First-principles data

[DFT (r2SCAN)] SrPb₂Te₃ [Immm], at the lattice parameters of SrSn₂Te₃: bulk modulus = 48 GPa
[r2SCAN-L] Mg3AuAg2 [P4/mmm]: R at 589 nm = 82.61 %, refractive index at 589 nm = 1.303, 589 nm extinction coefficient = 4.966, refractive index at 193 nm = 0.724, 193 nm extinction coefficient = 1.303
[rVV10] C₂N₂S₂Se [Pnma], at 1.5 GPa: average volume per atom = 18 A^3/atom [expt.: C2N2S2Se (Pnma) at ambient pressure: volume = 20.37 Å³/atom (diffraction)]
[DFT (PBEsol)] Zr₂Ti₂CN₃ [R3m], +2.4% [0001] uniaxial strain: density of electronic states g(E) within roughly 0.2 eV on either side of the Fermi level = 0.338 states/eV per atom, total energy per atom referenced to zero strain = 7.208 meV per atom, uniaxial stress (tension positive) = 9.122 GPa
[hybrid DFT (HSE06)] Nb₂Co₂GaAs [I4̄2d]: computed electronic band gap = 1.1 eV
[hybrid DFT (HSE06)] LaYCu₄Si₄ [Cmmm]: computed electronic band gap = 0.0 eV
[DFT (LDA)] Y2ZnIn [Amm2] (remark: doubtful: it includes the strain energy of another functional's geometry): ΔE relative to P4/mmm = 68.78 meV per atom
[PET-OMat-S (machine-learned potential)] ZrPdSi [P6̄2m]: lowest zone-center optical phonon frequency (negative if imaginary) = 91.64 cm⁻¹
[DFT (PBEsol)] Cd4SSe2Te [I-42m]: E_f = -0.5 eV per atom
[DFT (r2SCAN)] Na₂CdBr₄ [Cmmm], -1.5% [001] uniaxial strain: CBM effective mass = 0.39 m₀
[DFT (r2SCAN)] Hf₂Ir₂Co₂InGa [P4̄m2], +2% biaxial strain parallel to (001), zero out-of-plane strain (remark: doubtful): total energy per atom referenced to zero strain = 16.11 meV per atom
[hybrid DFT (HSE06)] Pb₂SnTiO₆ [Fm3̄m], (001)-plane biaxial strain: +1.5%: computed electronic band gap = 3.5 eV
[PET-OMat-S (machine-learned potential)] Ca₂Cu₃AlGa₄ [P4̄m2]: Voigt–Reuss–Hill shear modulus = 25.53 GPa, Young's modulus (Voigt–Reuss–Hill average) = 67.90 GPa, C11 = 91.02 GPa, C12 = 42.78 GPa, C13 = 59.87 GPa, C33 = 96.49 GPa
[PBE0] Cs3Rb2CuBiSb [R3m]: computed electronic band gap = 1.8 eV
[optB86b-vdW] AgAlTe2 [I-42d], -1.5% biaxial strain in the (100) plane: computed electronic band gap = 1.2 eV [expt.: unstrained AgAlTe2 (chalcopyrite, I-42d): band gap = 2.35 eV]
[DFT (PBEsol)] RbLi2BrCl2 [Immm], -1.6% uniaxial strain along [010]: CBM effective mass = 0.39 m₀
[LDA+SOC] UCoP2 [P4/nmm]: density of electronic states g(E) within roughly 0.2 eV on either side of the Fermi level = 1.833 states/eV per atom, max. atomic spin moment ms = 0.721 μ_B, largest orbital moment magnitude on any atom = 0.988 μ_B
[MACE-MPA-0 (machine-learned potential)] EuMg₅ [F4̄3m]: lowest zone-center optical phonon frequency (negative if imaginary) = 90.38 cm⁻¹
[HSE03] Ni5GaP [P4/mmm]: density of electronic states g(E) within roughly 0.2 eV on either side of the Fermi level = 0.108 states/eV per atom
[DFT (PBEsol)] Cr₅Co₃ [Cmmm]: density of electronic states g(E) within roughly 0.2 eV on either side of the Fermi level = 1.044 states/eV per atom, degree of spin polarisation around EF = 28.10 %, Voigt–Reuss–Hill shear modulus = 115.5 GPa, Young's modulus (Voigt–Reuss–Hill average) = 302.4 GPa, max. atomic spin moment ms = 0.671 μ_B, VRH Poisson's ratio = 0.309
[MACE-MPA-0 (machine-learned potential)] karrooite (magnesium dititanate): E_f = -3.2 eV per atom [expt.: formation enthalpy = -2509.3 kJ/mol (298 K, solution calorimetry)]
[r2SCAN+D3(BJ)] C12H16Cl4N2O6Pt [P-1], at 2 GPa: average volume per atom = 10 A^3/atom [expt.: C12H16Cl4N2O6Pt (P-1) at ambient pressure: volume = 11.36 Å³/atom (173 K, diffraction)]
[DFT (r2SCAN)] Li₇Mn₅O₁₂ [P2/m], -3% biaxial strain parallel to (100), zero out-of-plane strain: density of electronic states g(E) within roughly 0.4 eV on either side of the Fermi level = 0.189 states/eV per atom, degree of spin polarisation around EF = -97.98 %, max. atomic spin moment ms = 2.357 μ_B
[HSE12s] FeInO4 [I41md]: computed electronic band gap = 0.4 eV